Simulation summary

Q: What does r²SCAN+D3(BJ) give for BiInCl6 (#149) (remark: without LO-TO splitting)?
A: The maximum zone-center phonon frequency (no LO-TO splitting) is 263 cm⁻¹.

Q: What does PET-OMAD-S (machine-learned potential) give for Mo2Ru2CN (Imm2) (remark: without LO-TO splitting)?
A: The maximum zone-center phonon frequency (no LO-TO splitting) is 620 cm⁻¹.

Q: What does r²SCAN give for MgSiO3 post-perovskite (Cmcm) (-1% uniaxial strain along [010]) (remark: without LO-TO splitting)?
A: The maximum zone-center phonon frequency (no LO-TO splitting) is 831 cm⁻¹.
In the lab, unstrained MgSiO3 (R-3) shows a highest zone-centre phonon of 802 cm⁻¹ (powder, 293 K, Raman spectroscopy).

Task: estimate the GGA-PBEsol result for Al2InN3 (#44) (biaxial ε_∥ = +2.4%, (001) plane) (remark: without LO-TO splitting).
Answer: maximum zone-center phonon frequency (no LO-TO splitting) 692 cm⁻¹

Task: estimate the PET-OMAD-S (machine-learned potential) result for MgZr3N (Pmmm) (-3.6% biaxial strain in the (100) plane, other dimensions held) (remark: without LO-TO splitting).
Answer: maximum zone-center phonon frequency (no LO-TO splitting) 627 cm⁻¹

Task: estimate the MACE-MPA-0 (machine-learned potential) result for CaSr5O6 (#12) (remark: without LO-TO splitting).
Answer: maximum zone-center phonon frequency (no LO-TO splitting) 417 cm⁻¹

Task: estimate the PET-OMat-S (machine-learned potential) result for InNbZr (#107) (remark: without LO-TO splitting).
Answer: maximum zone-center phonon frequency (no LO-TO splitting) 177 cm⁻¹

Q: What does GGA-PBEsol give for AlGa2P2As (#44) (+3% (010) biaxial strain, out-of-plane dimension fixed) (remark: without LO-TO splitting)?
A: The maximum zone-center phonon frequency (no LO-TO splitting) is 400 cm⁻¹.

Q: What does GGA-PBEsol give for Al3GaN3As (#156) (biaxial ε_∥ = -2.4%, (0001) plane) (remark: without LO-TO splitting)?
A: The maximum zone-center phonon frequency (no LO-TO splitting) is 708 cm⁻¹.

Q: What does r²SCAN give for monoclinic Cu2GeS3 (Cc) (remark: without LO-TO splitting)?
A: The maximum zone-center phonon frequency (no LO-TO splitting) is 398 cm⁻¹.

Task: estimate the GGA-PBEsol result for BiPbAu (#216) (using the AuSnBi cell parameters) (remark: without LO-TO splitting).
Answer: maximum zone-center phonon frequency (no LO-TO splitting) 98 cm⁻¹

Q: What does MACE-MPA-0+D3(BJ) (machine-learned potential) give for CdLiCsS2 (#119) (remark: without LO-TO splitting)?
A: The maximum zone-center phonon frequency (no LO-TO splitting) is 342 cm⁻¹.